DFT results

crystal	symmetry	system	experiment	functional	result
Mn3SSe2	C2/m	+1.5% biaxial strain in the (010) plane	-	PBE	highest spin moment of any atom 4.117 μB
monoclinic ZnMnO2	C2/m, No. 12	-	-	LDA+U	highest spin moment of any atom 4.463 μB
Cu2Sc3GaO8	R-3m	-1.5% biaxial strain in the (11-20) plane	-	PBE	highest spin moment of any atom 0.594 μB; strain energy 3.093 meV per atom; average in-plane stress (σ_xx + σ_yy)/2 (tensile > 0) -2.927 GPa
rhombohedral NaCrTe2	R-3m, No. 166	-	-	PBE	highest spin moment of any atom 3.093 μB
rhombohedral Cs4Mn3CoF12	R-3m, No. 166	-	-	r2SCAN	highest spin moment of any atom 4.600 μB
CdMnTe2	Cm	-	-	HSE03	highest spin moment of any atom 4.417 μB
CaVFeO4	Pnma	-	-	PBE+U	highest spin moment of any atom 4.260 μB
triclinic RbK2VO4	P-1, No. 2	-	-	r2SCAN	highest spin moment of any atom 0.000 μB
monoclinic V2Mn5SbO12	C2/m, No. 12	-	-	r2SCAN	highest spin moment of any atom 4.400 μB
rhombohedral LaGdH6	R-3m, No. 166	-	-	PBE	highest spin moment of any atom 6.726 μB
orthorhombic SrEuAl8	Cmmm, No. 65	-3% (001) biaxial strain	-	PBE	highest spin moment of any atom 6.536 μB; strain energy 15.06 meV per atom; average in-plane stress (σ_xx + σ_yy)/2 (tensile > 0) -3.784 GPa
cubic Cr4GeS8	F-43m, No. 216	keeping the V4GeS8 lattice	-	PBE	highest spin moment of any atom 2.465 μB
tetragonal Sb2Sr2CaFe2O8	I4/mmm, No. 139	-	-	optB86b-vdW+U	highest spin moment of any atom 3.619 μB
CrPS4	-	two-dimensional (2D) nanosheet	-	HSE06	highest spin moment of any atom 2.854 μB
orthorhombic CsVF5	Pmc2_1, No. 26	-	-	PBE+U	highest spin moment of any atom 0.980 μB
MoCr2BiO8	C2/m	-	-	r2SCAN	highest spin moment of any atom 2.900 μB
hexagonal MnTe	P6_3/mmc, No. 194	(0001)-plane biaxial strain: +3.6%, cell clamped out of plane	MnTe (P63/mmc): ordered moment 4.62 μB (for Mn, at 2 K, by neutron diffraction, on a single crystal)	TPSS	highest spin moment of any atom 4.019 μB
Ag4FeNi3O8	C2/m	-	-	PBE+U	highest spin moment of any atom 4.190 μB
Mn2BiBr	P3m1	on the lattice of Mn2BiCl	-	PBE	highest spin moment of any atom 3.887 μB
orthorhombic NaCoF4	Cmmm, No. 65	-	-	PBEsol	highest spin moment of any atom 3.090 μB
orthorhombic Zn2V3CoO8	Cmc2_1, No. 36	-	-	r2SCAN	highest spin moment of any atom 2.670 μB
tetragonal SrMn4O6	P-4m2, No. 115	-	-	PBE+U	highest spin moment of any atom 4.030 μB
GdCuInO4	I4mm	at 2 GPa	-	PBEsol	highest spin moment of any atom 6.771 μB
monoclinic Fe3Pd5Ag2	C2/m, No. 12	-	-	PBE	highest spin moment of any atom 3.260 μB